1. SrCaRu2O6 in I-42m, #121: SevenNet-0 (machine-learned potential) lowest Γ-point phonon frequency excluding acoustic modes (imaginary reported as negative) -122.8 1/cm
2. SnSi3 in P3m1, #156: TPSS computed electronic band gap 0.00 eV
3. Ti3Mo3C4Si2 in P3m1, #156, +1.6% biaxial strain in the (0001) plane: PW91 density of states within about 0.4 eV of the Fermi energy 0.496 states/eV per atom
4. CoNiAl in I4mm, -1.5% uniaxial strain along [110]: SevenNet-l3i5 (machine-learned potential) (remark: doubtful: it relaxed to a cell whose proportions differ from the given one's by over 8%) V/N 11.5 Å³/atom
5. HfTaC2 in P2/m, #10, on the lattice of TiTaC2: PBE average distance from each atom to its closest neighbor 2.190 angstrom, average Hf-site bond length (6 nearest neighbors) 2.224 angstrom
6. InSb3Se2Te4 in Cm, #8: PBE+D3(BJ) crystallographic density D_x 6.511 g/cc, average distance from each atom to its closest neighbor 2.932 angstrom, a-axis lattice constant 7.281 angstrom, b 4.201 angstrom, length of lattice vector c 19.30 angstrom, angle β between the conventional lattice vectors a and c 97.09 deg
7. AlAgSTe in Pmm2: PET-OMat-S+D3(BJ) (machine-learned potential) (remark: without LO-TO splitting) top zone-centre optical mode 333 1/cm
8. Cd2ZnSeTe2 in P3m1, #156: PET-OMAD-S (machine-learned potential) stiffness matrix element C44 14.39 GPa
9. Na3PS2Se2 in Fmm2, #42: PBE bulk modulus B 21 GPa
10. Ga2NAs in R3m: r2SCAN formation enthalpy -0.18 eV atom⁻¹
11. Mg6LuHf in P-6m2: PBE V/N 23.3 Å³/atom
12. BAlPSb in Pmm2, #25: PBE density of states within about 0.2 eV of the Fermi energy 0.302 states/eV per atom, avg. Fermi velocity v_F 5.791 10⁵ m/s
13. orthorhombic Ca2Si: PBE+D3(BJ) (remark: without LO-TO splitting) top zone-centre optical mode 269 1/cm
14. FePtNi2 in Pmm2, #25, -3% biaxial strain in the (001) plane: SevenNet-0 (machine-learned potential) V/N 12.2 Å³/atom
15. RbGa3 in I-4m2, -2.4% biaxial strain in the (100) plane: PBE ε_zz (z normal to the (100) plane) 2.034 %
16. GaN, 2D slab: PBE a-axis lattice constant 3.211 angstrom, average distance from each atom to its closest neighbor 1.854 angstrom, separation of the outermost nuclei along the surface normal 0.000 angstrom
17. MgCdSn2O4 in Pm, #6: mBJ m_h* (harmonic average over directions) 1.722 m_0
18. Sn in Fm-3m, #225: PBEsol V/N 26.4 Å³/atom [lab value: Sn (I41/amd): volume 27.06 Å³/atom (298 K, diffraction)]
19. Ta2SiGe in Pmmm, at 3 GPa: PBE a-axis lattice constant 3.562 angstrom, b 3.827 angstrom, length of lattice vector c 4.742 angstrom, crystallographic density D_x 11.88 g/cc, average distance from each atom to its closest neighbor 2.614 angstrom, d_min(Ge–first shell) 2.614 angstrom
20. Sr2ZrSnO6 in P4/mmm, #123: PBE energy per atom referenced to the Amm2 structure 0.01 meV per atom
21. Ag2PtZn in P4/mmm, #123: PBEsol density of states within about 0.2 eV of the Fermi energy 0.329 states/eV per atom
22. PtNi3Si4 in Pm, #6, +0.75% biaxial strain in the (001) plane: GFN1-xTB (tight binding) (remark: doubtful: it relaxed to a cell whose proportions differ from the given one's by over 8%) V/N 14.6 Å³/atom
23. Sr2HfZrO6 in I4/m, #87, -1.5% biaxial strain in the (001) plane: HSE06@PBE computed electronic band gap 5.74 eV
24. cotunnite-type BaH2: PBEsol (remark: without LO-TO splitting) top zone-centre optical mode 968 1/cm